When SrLu$_{2}$O$_{4}$ in Fd-3m, No. 227 is calculated with HSE06, the computed minimum direct band gap is 5.18 eV.

We ran r2SCAN+rVV10 on NbCoB$_{2}$ in Pnma, No. 62 and found that its average volume per atom is 9.4 A^3/atom. Experiment gives it a volume of 9.72 Å³/atom (diffraction).

When Bi$_{2}$CoFeO$_{6}$ in P4mm, No. 99 is calculated with HSE06, the computed band gap E$_{g}$ is 2.82 eV.

We ran PBE on Ta$_{4}$Mo$_{7}$B$_{8}$ in Immm, No. 71 (without spin polarization) and found that its ΔH$_{f}$ is -0.56 eV per atom.

We ran r2SCAN on NdCuW$_{2}$O$_{8}$ in P-1, No. 2 and found that its ΔH$_{f}$ is -2.44 eV per atom.

When LiMnAs in P4/nmm is calculated with r2SCAN, the ΔH$_{f}$ is -0.59 eV per atom.

We ran r2SCAN on KLiGa$_{2}$H$_{8}$ in R-3, No. 148 and found that its computed band gap E$_{g}$ is 5.48 eV.

When Sc$_{9}$Ni$_{2}$Sb$_{9}$ in P-1, No. 2 (without spin polarization) is calculated with r2SCAN, the ΔH$_{f}$ is -1.03 eV per atom.